Calculated properties

We ran PBE on ordered In$_{0.75}$Ga$_{0.125}$Al$_{0.125}$N (space group Pm, No. 6) (at 9 gigapascals) and found that its distance from Ga to its farthest first-shell neighbor is 2.085 Å and its ΔV/V$_0$ is -5.812 %.
We ran PBE on ordered Mg$_{0.5}$Cd$_{0.5}$PbO$_2$ (space group Pm, No. 6) (shear strain of +1.8% between the [001] and [010] directions) and found that its calculated band gap is 2.02 eV.
We ran PBE on LiPS3 (space group C2/m) (+1% uniaxial strain along [010]) and found that its volume per atom is 22.1 Å3/atom. In the lab, unstrained LiPS3 (C2/m) shows a volume of 20.67 Å³/atom (diffraction).
We ran rigid-ion Morse (force field) on BaCaTi2O6 (space group P4/mmm) (+2% uniaxial strain along [001], other dimensions held) and found that its ΔE vs. the undeformed cell is 3.615 meV per atom and its uniaxial normal stress (compression negative) is 4.603 GPa.
We ran PBE on LaOI (space group P4/nmm, No. 129) and found that its volume per atom is 29.3 Å3/atom. Experimentally, it has a volume of 26.12 Å³/atom (diffraction).
We ran PBE on the strontium lead manganese oxide SrPbMn$_4$O$_6$ (space group Cmmm, No. 65) and found that its N(E) within ~0.4 eV of E$_F$ is 0.359 states/eV per atom, its spin polarization near the Fermi level is -9.41 % and its highest spin magnetic moment among all atomic sites is 3.601 μ_B.
We ran SevenNet-0 (machine-learned potential) on RuNi$_3$Ge$_3$Si (space group Pm, No. 6) (remark: doubtful: it relaxed to a cell whose proportions differ from the given one's by over 8%; without LO-TO splitting) and found that its highest optical phonon frequency at Γ is 348 cm^-1.
We ran PBE on Fe3HgC (space group Pm-3m) and found that its formation enthalpy is 0.20 eV atom⁻¹.
When the lead zirconium tin oxide Pb$_2$ZrSnO$_6$ (space group Pmm2, No. 25) is calculated with PBE, the formation enthalpy is -1.91 eV atom⁻¹.
When the niobium chromium germanide NbCrGe (space group P$\bar{6}$2m, No. 189) is calculated with PBEsol, the N(E) within ~0.2 eV of E$_F$ is 0.563 states/eV per atom.
We ran PBE on the molybdenum iridium boride MoIr$_2$B$_4$ (space group Immm, No. 71) and found that its volume per atom is 9.7 Å3/atom.
When an isolated sheet of SnPt$_3$S$_2$Se$_6$ (uniaxial ε = -0.8% along the shortest lattice translation) is calculated with GFN1-xTB (tight binding), the ΔE vs. the undeformed cell is 0.404 meV per atom and the uniaxial stress as force per unit width (positive for tension) is -0.410 N/m.